DFT results

When ZrSnSe2S2 (space group P2/m) is calculated with PBE+D3(BJ), the cell parameter a is 6.580 angstrom, the b lattice parameter is 3.695 angstrom, the lattice parameter c is 11.83 angstrom, the mass per unit volume is 4.991 g/cm³, the average nearest-neighbor distance is 2.585 angstrom and the interaxial angle β in the conventional cell is 91.34 degrees.
When Ca3SiGe5 (space group R3) is calculated with PET-OMat-S (machine-learned potential), the speed of sound (shear waves, polycrystal) is 2.889 km s⁻¹ and the Debye temperature from elastic constants is 333.7 K.
When a neutral Ge vacancy (site 4 of 7) in Ge7Si (space group R3m) (32-atom cell) is calculated with r2SCAN, the average displacement of first-nearest-neighbor atoms away from the defect site is -0.167 angstrom and the maximum displacement of a host atom from its unrelaxed position is 0.364 angstrom.
We ran PET-MAD-S 1.6 (machine-learned potential) on ordered In₀.₂₅Ga₀.₇₅Sb (space group No. 215) and found that its polycrystalline longitudinal sound velocity is 3.802 km s⁻¹, its speed of sound (shear waves, polycrystal) is 2.156 km s⁻¹ and its Debye temperature from elastic constants is 228.6 K.
We ran LAK on a neutral Si monovacancy (V_Si) in PtRuGeSi (space group No. 4) (32-atom simulation cell, with respect to the elemental phases) (remark: doubtful: it includes the strain energy of another functional's geometry) and found that its E_f is 0.57 eV.
When Ag₅Zn₃ (space group No. 38) is calculated with LAK, the density of electronic states g(E) within roughly 0.4 eV on either side of the Fermi level is 0.265 states/eV per atom.
When a neutral Na interstitial in NaLaNi4Si2 (space group P-6m2) (32-atom cell) is calculated with PBEsol, the density of electronic states g(E) within roughly 0.4 eV on either side of the Fermi level is 0.630 states/eV per atom.
Experiment gives TaSi2 (P6222) a work function of 4.71 eV (298 K). When the (0001) surface of C40 TaSi2 (space group P6422) (11.0 Å film) is calculated with vdW-DF-cx, the E_vac − EF is 4.36 eV.
When a neutral Li interstitial in NbWTe4 (space group P-6m2) (24-atom cell) is calculated with r2SCAN+rVV10 (remark: doubtful), the density of electronic states g(E) within roughly 0.4 eV on either side of the Fermi level is 0.296 states/eV per atom.
When HfZrN2Cl2 (space group C2/m) is calculated with PET-OMat-S+D3(BJ) (machine-learned potential), the volume per atom is 17.0 Å^3/atom.
We ran PBE on the (001) face of MnP-type platinum monosilicide (d_slab = 6.0 Å) and found that its surface energy σ is 1.40 J/m2.
We ran PBEsol on a neutral Sc monovacancy (V_Sc) in AlSc₂N₃ (space group No. 139) (periodic cell with 30 atoms) (remark: doubtful) and found that its total spin moment per cell is 0.392 Bohr magnetons and its largest single-site spin moment (m_max) is 0.075 Bohr magnetons.
In experiments on bulk Sn3N4 (Fd-3m), the band gap is 1.6 eV (powder, soft X-ray absorption and emission spectroscopy). We ran r2SCAN on the (0001) face of β-tritin tetranitride (space group No. 176) (d_slab = 5.2 Å) (remark: doubtful: the gap is so narrow that the bands may be crossed or inverted) and found that its computed smallest valence-to-conduction band gap at the same k-point is 0.186 eV.
In the lab, GaSb (zinc blende, F-43m) shows a density of 5.65 g/cm³. When wurtzite gallium(III) antimonide (space group No. 186) is calculated with PBE, the cell parameter a is 4.377 angstrom, the lattice parameter c is 7.215 angstrom, the mass per unit volume is 5.313 g/cm³, the average nearest-neighbor distance is 2.686 angstrom and the smallest interatomic separation is 2.686 angstrom.
When the (110) face of zinc-blende iron mononitride (space group No. 216) (d_slab = 9.0 Å) is calculated with PBE, the density of electronic states g(E) within roughly 0.2 eV on either side of the Fermi level is 0.673 states/eV per atom.
We ran PBE on Al₂Ga₂InAs₅ (space group No. 160) and found that its minimum optical phonon frequency ω_min at the Γ point (imaginary modes negative) is 38.05 cm⁻¹.
We ran HSE06 on the (112̄0) face of AlGaNP (space group No. 156) (d_slab = 5.3 Å) and found that its computed band gap Eg is 1.99 eV.
When TiHfSr₂O₆ (space group No. 87) is calculated with PBE, the cell parameter a is 5.670 angstrom and the lattice parameter c is 8.121 angstrom.
We ran PBE on a neutral N vacancy in wurtzite AlN (space group P63mc) (36-atom cell, Al-rich) and found that its E_f is 3.10 eV.
When HfGeO4 (space group Cmmm) is calculated with PBE, the cell parameter a is 6.570 angstrom, the b lattice parameter is 6.713 angstrom, the lattice parameter c is 3.081 angstrom, the mass per unit volume is 7.700 g/cm³, the average nearest-neighbor distance is 1.959 angstrom and the smallest interatomic separation is 1.914 angstrom.
We ran PBEsol on the (101̄0) face of Sn₃SeTe₂ (space group No. 164) (d_slab = 11.4 Å) and found that its ionization energy is 4.35 eV.
We ran BLYP on the (11-20) surface of CoAl2 (space group P-3m1) (6.9 Å film) and found that its surface energy σ is 1.04 J/m2.
Measurements on SnBaS2 (P21/c) find a band gap of 2.4 eV (monoclinic). We ran HSE06@PBE on SnBaS₂ (space group No. 14) and found that its computed smallest valence-to-conduction band gap at the same k-point is 2.462 eV.
When a neutral Ge-on-Si antisite (Ge_Si) (site 2 of 9) in ordered Ge₀.₁Si₀.₉ (space group No. 8) (30-atom simulation cell, Si-rich chemical potentials) is calculated with LDA (remark: doubtful: it includes the strain energy of another functional's geometry), the E_f is -0.10 eV.
Experiment gives In2O3 (Ia-3) an electron affinity of 4.5 eV. When the (0001) face of corundum-type diindium trioxide (space group No. 167) (d_slab = 4.9 Å) is calculated with r2SCAN, the E_vac − E_CBM is 4.06 eV.
We ran MACE-MPA-0 (machine-learned potential) on InScSi₂O₇ (space group No. 5) and found that its E_form is -2.86 eV atom⁻¹.
We ran PET-OMat-S (machine-learned potential) on Ni₅Pt₂ (space group No. 166) and found that its E_form is 0.01 eV atom⁻¹.
We ran MACE-MPA-0 (machine-learned potential) on In2GaAlSb4 (space group Pm) and found that its volume per atom is 32.9 Å^3/atom.
Experimentally, VNi2 (Immm) has a volume of 11.57 Å³/atom (diffraction). When Pt2Mo-type VNi2 (space group Immm) is calculated with PBEsol, the volume per atom is 11.0 Å^3/atom.
We ran PW91 on the (100) face of ordered Sc₀.₆Ga₀.₄N (space group No. 12) (d_slab = 9.0 Å) and found that its E_vac − E_CBM is 3.17 eV.
We ran RPBE on the (100) face of Mo₃Ti₂ (space group No. 12) (d_slab = 12.7 Å) and found that its density of electronic states g(E) within roughly 0.2 eV on either side of the Fermi level is 1.143 states/eV per atom.
We ran HSE06@PBE on the (100) face of lithium calcium germanate (space group No. 121) (d_slab = 7.7 Å) and found that its computed smallest valence-to-conduction band gap at the same k-point is 5.172 eV.